Within PBE0+SOC, tetragonal Pb6Se7Sn (I4/mmm) is found to have a cell volume per atom of 28.9 Å^3/atom.

tetragonal ordered Hf0.5Zr0.5O2 (I-4m2) (at a pressure of 5 GPa) was studied in PET-OMat-S (machine-learned potential), where its cell volume per atom equals 14.0 Å^3/atom.

Within HISS, cubic Ag2LiSi (Fm-3m) is found to have a cell volume per atom of 15.3 Å^3/atom.

Within r2SCAN+D4, tetragonal F2Rb (I4/mmm) (+1% uniaxial strain parallel to [100]) is found to have a cell volume per atom of 18.5 Å^3/atom.

monoclinic AgAuW10 (C2/m) was studied in HSE06 hybrid DFT, where its cell volume per atom equals 16.1 Å^3/atom.

Within PET-OMat-S (machine-learned potential), B35 FeGe is found to have a cell volume per atom of 14.4 Å^3/atom. When FeGe (P213) is measured, the volume is 12.89 Å³/atom (diffraction).

orthorhombic ordered Sc0.25Al0.75N (Amm2) (at a pressure of 8 GPa) was studied in r2SCAN meta-GGA, where its cell volume per atom equals 11.0 Å^3/atom.

Within HSE06 hybrid DFT, rhombohedral BaO8S2Sr (R-3) (at a pressure of 10 GPa) is found to have a cell volume per atom of 12.7 Å^3/atom.

2H-NbS2 (+2% uniaxial strain parallel to [11-20]) was studied in DFT-LDA, where its cell volume per atom equals 17.8 Å^3/atom.

monoclinic C3InNSn3 (Pm) was studied in DFT-LDA, where its cell volume per atom equals 15.2 Å^3/atom.

Within TPSS, cubic Au7Pd (Fm-3m) is found to have a cell volume per atom of 17.1 Å^3/atom.

cubic Bi3Rh4SbZr4 (P-43m) was studied in r2SCAN meta-GGA, where its cell volume per atom equals 21.6 Å^3/atom.

Within PET-OMAD-S (machine-learned potential), tetragonal Bi4MgZn3Zr4 (I4mm) is found to have a cell volume per atom of 22.6 Å^3/atom.

MgYPdAu (F-43m) was studied in SG4, where its cell volume per atom equals 19.2 Å^3/atom.

Within GFN1-xTB (tight binding), rhombohedral B7NP6 (R3) is found to have a cell volume per atom of 10.9 Å^3/atom.

monoclinic CdMgS4Zn2 (Cm) ((001)-plane biaxial strain: +1.6%) was studied in DFT (PBEsol), where its cell volume per atom equals 21.6 Å^3/atom.

alpha-Al4C4Si (+2% uniaxial strain parallel to [1-100]) was studied in PET-OMat-S+D3(BJ) (machine-learned potential), where its cell volume per atom equals 11.2 Å^3/atom. Experiment gives unstrained Al4C4Si (P63mc) a volume of 11.20 Å³/atom (298 K, diffraction).

orthorhombic CHf2N (Pnnm) was studied in HSEsol, where its cell volume per atom equals 11.8 Å^3/atom.

MoPt2-type Pt2V ((001)-plane biaxial strain: +1%) was studied in r2SCAN meta-GGA, where its cell volume per atom equals 14.6 Å^3/atom. In the lab, unstrained Pt2V (Immm) shows a volume of 14.39 Å³/atom (diffraction).

trigonal AlCuS2 (P3m1) was studied in PET-OMat-S+D3(BJ) (machine-learned potential), where its cell volume per atom equals 16.1 Å^3/atom. Measurements on AlCuS2 (I-42d) find a volume of 18.38 Å³/atom (diffraction).

orthorhombic Co2MoNb2Ta (Cmmm) was studied in HSE06 hybrid DFT, where its cell volume per atom equals 14.7 Å^3/atom.

hexagonal SeV (P6_3/mmc) (-2% uniaxial strain parallel to [0001]) was studied in r2SCAN meta-GGA (remark: not the ground state), where its cell volume per atom equals 19.1 Å^3/atom. As measured, unstrained SeV (P63/mmc) has a volume of 16.59 Å³/atom (diffraction).

Within HSE06 hybrid DFT, monoclinic AlAs6BGa2Y2 (C2) is found to have a cell volume per atom of 24.5 Å^3/atom.

triclinic Al2CdSe3Te (P1) was studied in DFT (PBEsol), where its cell volume per atom equals 26.9 Å^3/atom.